Simulation summary

Sn₂HfS₆ [No. 164], at the lattice parameters of HfSn₂Se₆ / LDA / calculated band gap: 1.04 eV
CdHgZn2Te4 [P-4m2] / PBEsol+D3 / electron effective mass: 0.06 m0
Sn2GeSi [Pmm2], at 0.5 GPa / PBEsol / volume per atom: 27.4 Å^3/atom
InScY₂N₄ [No. 139], at p = 9 GPa / PET-OMAD-S (machine-learned potential) / volume per atom: 12.6 Å^3/atom
CdLi₂I₄ [No. 111], (001) plane strained biaxially by +2.4% / HSE06 / calculated direct band gap: 3.651 eV
PtSn₂S₃Se₃ [No. 156], [0001] axis strained uniaxially by -2.4% / rVV10 / lowest zone-centre optic mode frequency (negative when imaginary): 25.75 cm^-1
Cu₃Sr₂Ge [No. 166], at the lattice parameters of Sr₂Pd₃Ge / r2SCAN / electronic density of states near the Fermi level (within about 0.2 eV): 0.400 states/eV per atom
TaRb₂SBr₅ [No. 107] / PBEsol / bulk modulus K: 13 GPa
Ag2Cu2TiTe4 [I-42m], -1.5% biaxial strain in the (001) plane / PBEsol / lowest zone-centre optic mode frequency (negative when imaginary): 45.60 cm^-1
Al₃PAs₂ [No. 25] / LDA / mh* (harmonic average over directions): 0.397 m0
NbYS₄ [No. 88] / r2SCAN / formation energy per atom: -1.50 eV atom⁻¹
PtRu [No. 123] / SevenNet-0 (machine-learned potential) / lowest zone-centre optic mode frequency (negative when imaginary): -53.87 cm^-1
K2TlTaSe4 [I-42m], -1.2% biaxial strain in the (001) plane / PET-OMat-S (machine-learned potential) / E(ε) − E(0): 1.092 meV atom⁻¹ / direction-averaged in-plane stress σip (positive for tension): -0.447 GPa
Cu₂BaSi [No. 166] / MACE-MPA-0 (machine-learned potential) / volume per atom: 22.1 Å^3/atom
orthorhombic PbBaO₃ / PBEsol / volume per atom: 15.7 Å^3/atom; vs experiment: volume 15.44 Å³/atom (diffraction)
W₃V₅ [No. 65] / PBEsol / volume per atom: 13.9 Å^3/atom
MoAl [Pm-3m] / HSEsol / calculated band gap: 0.00 eV
Rh3P3I5F [P31m] / HSE06+D3(BJ) / formation energy per atom: -0.75 eV atom⁻¹
Ga₆SbAs₅ [No. 8] / PET-OMAD-S (machine-learned potential) / volume per atom: 23.9 Å^3/atom
RhPdTi₂La [No. 107] / HSE06 / lowest zone-centre optic mode frequency (negative when imaginary): 101.8 cm^-1
Ni₅Co [No. 123] / r²SCAN-L / formation energy per atom: 0.00 eV atom⁻¹
HgCd₃S₃Se [No. 6] / HSE06 / calculated band gap: 1.34 eV
SnZn₂PtBa [No. 107] / PET-OMat-S (machine-learned potential) / formation energy per atom: -0.50 eV atom⁻¹
ZnMgSeS [No. 109] / HSE06 / volume per atom: 18.3 Å^3/atom